Simulation summary

Within PBE, Sr2HfSnO6 (space group Fm-3m) is found to have a cell volume per atom of 14.0 Å³/atom.
hexagonal InCuGa₂O₄ (indium copper gallium oxide) (space group P-6m2) was studied in r²SCAN, where its cell volume per atom equals 11.8 Å³/atom.
Within LDA, monoclinic chromium(II,III) fluoride (space group C2/c) is found to have a cell volume per atom of 11.7 Å³/atom. Experimentally, it has a volume of 12.85 Å³/atom (diffraction).
Within SevenNet-l3i5 (machine-learned potential), body-centered tetragonal zinc oxide (uniaxial strain ε = -1% along [001]) is found to have a cell volume per atom of 13.0 Å³/atom. In the lab, unstrained ZnO (P63mc) shows a volume of 11.90 Å³/atom (293 K, diffraction).
trigonal CoPd₂Sb (cobalt palladium antimonide) (space group P-3m1) was studied in PBE, where its cell volume per atom equals 16.8 Å³/atom.
Within RPBE, monoclinic silicon carbide (space group Cm) is found to have a cell volume per atom of 10.8 Å³/atom. Experiment gives SiC (R3m) a volume of 10.34 Å³/atom (diffraction).
simple cubic germanium was studied in r²SCAN, where its cell volume per atom equals 19.2 Å³/atom. When Ge (Fd-3m) is measured, the volume is 22.64 Å³/atom (298 K, diffraction).
Within MS2, tetragonal BaSrOSe (space group P4/mmm) (at 4 GPa) is found to have a cell volume per atom of 25.4 Å³/atom.
Within PBE, orthorhombic PbSnSTe (space group Pmmn) is found to have a cell volume per atom of 29.9 Å³/atom.
hexagonal Ge₃Si (space group P-6m2) was studied in PBEsol, where its cell volume per atom equals 22.2 Å³/atom.
Within rev-vdW-DF2, WMoSe4 (space group Cc) is found to have a cell volume per atom of 20.6 Å³/atom.
Within PBE, orthorhombic Sn₂ZrTiO₆ (tin zirconium titanium oxide) (space group Pmm2) is found to have a cell volume per atom of 13.9 Å³/atom.